## ordered Si0.375Ge0.625 [P-43m], -1% isotropic strain within the (001) plane
Tersoff (force field) results
average volume per atom: 21.3 Å³ per atom

## Ag2In [P6_3/mmc], 10 GPa
MS2 results
density of states within about 0.2 eV of the Fermi energy: 0.175 states/eV per atom

## SrAgSeF [P4/nmm]
GGA-PBE results
lattice constant a: 4.205 angstrom
c-axis length: 9.373 angstrom
density: 5.880 g/cm³
nearest-neighbor distance averaged over all atoms: 2.659 angstrom
experimental value: a = 4.165 Å

## vacancy-ordered double perovskite Cs2HfI6
HSE06@PBE results
calculated minimum vertical band gap: 3.307 eV

## Hf2TiO6 [P-3m1]
r2SCAN meta-GGA results
hole effective mass (harmonic mean over directions): 0.700 m₀

## TaVO5 [P2/m], (001) biaxial strain, ε∥ = +3%, ε⊥ = 0
GGA-PBEsol results
E_strain: 4.602 meV/atom
average in-plane stress (σxx + σyy)/2 (tensile > 0): 1.757 GPa

## ordered Ga0.5Al0.5P [R3m], (0001) biaxial strain, ε∥ = -3.6%, ε⊥ = 0
GGA-PBEsol results
lowest q = 0 optical phonon frequency ν_opt (minus sign if imaginary): 62.50 cm⁻¹
average electronic part of the relative permittivity: 9.244
n_avg (long-wavelength limit, mean over directions): 3.040
birefringence Δn (ne − no): 0.032

## ordered Sn0.5625Si0.4375 [Cmm2]
r2SCAN meta-GGA results
calculated minimum vertical band gap: 0.359 eV